Calculated properties

Q: What does PBE+D3(BJ) give for Zn3S2Se (P3m1) (+1.2% biaxial strain in the (11-20) plane)?
A: The V/N is 21.0 Å³ per atom.

Task: estimate the revPBE result for Fe3MnPt3Ni5 (No. 47).
Answer: calculated bandgap 0.00 eV

Q: What does PBE give for Tl2AuInCl6 (No. 164) (remark: doubtful)?
A: The harmonic average of the effective mass of holes over crystal directions is 3.298 m₀.

Q: What does PBEsol give for BaB2ZrO6 (R-3) (+1% biaxial strain in the (0001) plane)?
A: The relative change in the (0001) interplanar spacing is -1.512 %.

Q: What does PBE give for Cd2GeSiO6 (No. 146)?
A: The average electron effective mass is 0.23 m₀.

Q: What does PBE give for MnO (No. 166) (-3% equibiaxial strain in (0001)) (remark: doubtful: differences from other cells or methods may come from unequal k-meshes, smearings or other settings)?
A: The highest spin magnetic moment among all atomic sites is 4.030 Bohr magnetons.
Measurements on unstrained MnO (R-3m) find an ordered moment of 4.61 μB (for Mn, 2 K, neutron powder diffraction).

Task: estimate the PBEsol result for In3GaN2As2 (No. 156).
Answer: average DOS within approximately ±0.2 eV of the Fermi level 0.113 states/eV per atom

Q: What does MACE-MPA-0 (machine-learned potential) give for NbCrCSi (No. 123)?
A: The C44 is 8.99 GPa and the Voigt-Reuss-Hill Poisson ratio ν_VRH is 0.311.

Task: estimate the HSE06@PBE result for GeBiSb3S7 (No. 156).
Answer: calculated minimum direct energy gap 0.799 eV

Task: estimate the PET-OMat-S (machine-learned potential) result for HfRuNiSi2 (No. 119).
Answer: min. optical phonon freq. at Γ (imag. as negative) 102.1 cm-1

Task: estimate the PBE+D3(BJ) result for CdI2-type SnSe2 (-1.5% biaxial strain parallel to (0001), zero out-of-plane strain).
Answer: mean NN distance 2.714 angstrom, shortest Sn–X distance (X in the first shell) 2.714 angstrom and longest center-to-vertex distance in the Sn coordination polyhedron 2.714 angstrom

Q: What does PBEsol give for AgCuAl2 (No. 99) (under uniaxial strain of +3% in the [100] direction)?
A: The V/N is 15.0 Å³ per atom.

Task: estimate the PBE+D3(BJ) result for WMo3S5Se3 (No. 6) (under uniaxial strain of +3% in the [010] direction).
Answer: V/N 18.6 Å³ per atom

Q: What does HSE06 give for Cu2PbGeS4 (I-4) (+2.4% biaxial strain in the (001) plane, other dimensions held)?
A: The calculated minimum direct energy gap is 2.021 eV.
Experiment gives unstrained Cu2PbGeS4 (P31) a smallest direct gap of 1.78 eV (powder, diffuse reflectance).

Q: What does r2SCAN give for NbMoIr6 (No. 187) (pressure: 2.5 GPa)?
A: The average DOS within approximately ±0.2 eV of the Fermi level is 0.436 states/eV per atom.

Task: estimate the r2SCAN result for Zr2PtNiSi4 (No. 6) (+2% biaxial strain parallel to (001), zero out-of-plane strain).
Answer: average DOS within approximately ±0.2 eV of the Fermi level 0.292 states/eV per atom

Task: estimate the PBE result for ordered TaAs0.5P0.5 (No. 44).
Answer: V/N 16.8 Å³ per atom

Q: What does LDA give for ZrSn2GeSi2N8 (No. 6) (-4.5% strain along the [001] axis, no transverse cell relaxation) (remark: doubtful)?
A: The harmonic average of the effective mass of holes over crystal directions is 1.591 m₀.

Task: estimate the PBEsol result for WCu (No. 129) (-1.6% equibiaxial strain in (100)).
Answer: average DOS within approximately ±0.2 eV of the Fermi level 0.559 states/eV per atom, Fermi velocity averaged over the Fermi surface 3.889 10⁵ m/s, energy relative to the unstrained structure 6.749 meV atom⁻¹ and average in-plane normal stress (+ tensile, − compressive) -4.555 GPa

Task: estimate the r2SCAN result for CaPdCoAs2 (No. 115) (remark: doubtful: it includes the strain energy of another functional's geometry).
Answer: formation energy from the elements -0.66 eV/atom

Task: estimate the PET-OMat-S (machine-learned potential) result for hexagonal CaH2.
Answer: formation energy from the elements -0.53 eV/atom
Experiment gives CaH2 (Pnma) a formation enthalpy of -186.2 kJ/mol, or -0.6433 eV/atom (298 K).

Task: estimate the PBEsol result for ordered In0.5Ga0.5P (No. 8) (-0.5% equibiaxial strain in (001)).
Answer: unit-cell parameter a 13.19 angstrom, lattice parameter b 3.970 angstrom, c-axis lattice parameter 11.38 angstrom, volumetric mass density 4.552 g/cm³, mean NN distance 2.394 angstrom and shortest In–X distance (X in the first shell) 2.503 angstrom

Task: estimate the PET-OMAD-S (machine-learned potential) result for B2 PdAl (Pm-3m).
Answer: formation energy from the elements -0.89 eV/atom
Experimentally, PdAl (phase not stated) has a formation enthalpy of -185 kJ/mol.

Task: estimate the PBE result for Co2FeCd (No. 123).
Answer: formation energy from the elements 0.12 eV/atom